| crystal | space group | system | experiment | theory | remark | ω$_{max}$(Γ) [cm^-1] |
|---|---|---|---|---|---|---|
| ZrCu2Pb2 | I4/mmm | on the lattice of ZrCu2Ge2 | - | r2SCAN meta-GGA | without LO-TO splitting | 304 |
| orthorhombic B$_{2}$MoNb | Amm2 | - | - | PET-OMAD-S (machine-learned potential) | without LO-TO splitting | 638 |
| tetragonal GeMn$_{2}$S$_{4}$ | I$\bar{4}$2m | - | - | PET-OMat-S (machine-learned potential) | doubtful: it relaxed to a cell whose proportions differ from the given one's by over 8%; without LO-TO splitting | 365 |
| LuY3Ag2 | P4/mmm | - | - | DFT (PBEsol) | without LO-TO splitting | 147 |
| ZrGeO4 | Cmmm | +1.5% biaxial strain in the (001) plane | unstrained ZrGeO4 (I41/a): highest zone-centre phonon 802 cm⁻¹ (powder, Raman spectroscopy) | DFT (PBEsol) | without LO-TO splitting | 754 |
| orthorhombic ordered Si$_{0.5}$Ge$_{0.125}$Sn$_{0.375}$ | Cmm2 | - | - | PET-MAD-S 1.6 (machine-learned potential) | without LO-TO splitting | 436 |
| monoclinic AuCuLa$_{2}$ | Pm | - | - | DFT (PBEsol) | without LO-TO splitting | 125 |
| AlB2-type titanium diboride | P6/mmm | +1.2% biaxial strain parallel to (10$\bar{1}$0) | - | HSEsol | without LO-TO splitting | 934 |
| tetragonal AlGaNiZn | P4mm | - | - | HSE06 hybrid DFT | without LO-TO splitting | 352 |
| orthorhombic Au$_{2}$Nb | Immm | - | - | PET-MAD-S 1.6 (machine-learned potential) | without LO-TO splitting | 183 |
| chalcopyrite silver aluminum disulfide | I$\bar{4}$2d | -1.2% biaxial strain parallel to (001) | - | r2SCAN meta-GGA | without LO-TO splitting | 449 |
| zinc blende gallium(III) arsenide | F$\bar{4}$3m | - | highest zone-centre phonon 269 cm⁻¹ (far-infrared ellipsometry) | r2SCAN meta-GGA | without LO-TO splitting | 265 |
| YTaO4 | I41/amd | - | YTaO4 (C2/c): highest zone-centre phonon 825 cm⁻¹ (powder, Raman at room temperature) | DFT (PBEsol) | without LO-TO splitting | 920 |
| rhombohedral Al$_{3}$PdZr$_{2}$ | R$\bar{3}$m | uniaxial strain ε = +3% along [1$\bar{1}$00] | - | PET-OMat-S (machine-learned potential) | without LO-TO splitting | 421 |
| Al3NAs2 | P3m1 | - | - | HSE06 hybrid DFT | without LO-TO splitting | 693 |
| tetragonal SnTe$_{3}$ | P4/mmm | - | - | HSE06 hybrid DFT | without LO-TO splitting | 143 |